| Compound | Space group | Functional | R2SCAN gap with the coupling [eV] | experiment |
|---|---|---|---|---|
| tetragonal Na₂O₄PRb | I4̄2m, tetragonal | r2SCAN with spin–orbit coupling | 4.94 | - |
| orthorhombic lanthanum yttrium sulfide | Pnma, orthorhombic | r2SCAN with spin–orbit coupling | 2.65 | LaYS3 (P21/m): band gap 2.0 eV (at an unstated temperature) |
| Fr2Mg2Te3 | C2/m | r2SCAN with spin–orbit coupling | 1.95 | - |
| MgSO4 | I41/amd | r2SCAN with spin–orbit coupling | 6.75 | - |